First-principles data

When tetragonal BiOSe [I4/mmm, No. 139] is calculated with PBEsol (remark: doubtful: the gap is so narrow that the bands may be inverted), the m_h* (harmonic average over directions) is 0.587 m_0.
We ran HSE06 on rhombohedral magnesium mercury zinc oxide MgHg2Zn2O5 [R3m, No. 160] and found that its mean atomic volume is 13.8 A^3/atom.
We ran r2SCAN+D3(BJ)-ATM on Cs2KRbAu2P2 [Pm] and found that its formation energy is -0.58 eV per atom.
We ran HSE06 on Y2AlInO6 [P21/c] (on the lattice of Sc2AlInO6) and found that its calculated lowest direct bandgap is 6.982 eV.
When tetragonal scandium silver selenide ScAgSe2 [P-421m, No. 113] is calculated with PBEsol, the incompressibility is 68 GPa.
We ran LDA on Cu3AgIn [Cm] (at 10 GPa) and found that its mean atomic volume is 13.2 A^3/atom.
We ran rMS-RPBEl on HfAg2In [F-43m] and found that its mean atomic volume is 19.2 A^3/atom.
When tetragonal CuNiSn4 intermetallic [P4/mmm, No. 123] is calculated with PBEsol, the mean atomic volume is 20.8 A^3/atom.
When Mg3ZnSe4 [Amm2] (-1% biaxial strain in the (010) plane) is calculated with PBEsol, the mean atomic volume is 26.1 A^3/atom.
Measurements on unstrained CrPt3 (Pm-3m) find a volume of 14.52 Å³/atom (diffraction). When L12 CrPt3 (+0.75% biaxial strain in the (110) plane) is calculated with PET-OMat-S (machine-learned potential), the mean atomic volume is 15.1 A^3/atom.
When trigonal CCl2La2 [P-3m1, No. 164] is calculated with HSE06+D3(BJ), the calculated band gap is 1.05 eV.
We ran HSE06 on NaTaAs2 [I-42d] (remark: without LO-TO splitting) and found that its highest Γ-point phonon frequency is 285 cm^-1.
When orthorhombic lanthanum silicide La2Si3 [Imm2, No. 44] is calculated with LDA, the mean atomic volume is 24.0 A^3/atom.
When Mg2PbGePAs3 [P1] is calculated with HISS, the mean atomic volume is 25.7 A^3/atom.
When Li2HgSnSeTe3 [Cm] is calculated with r2SCAN, the incompressibility is 29 GPa.
We ran HSE06 on tetragonal iron distannide [P4/mmm, No. 123] and found that its magnetic moment is 0.79 Bohr magnetons per atom.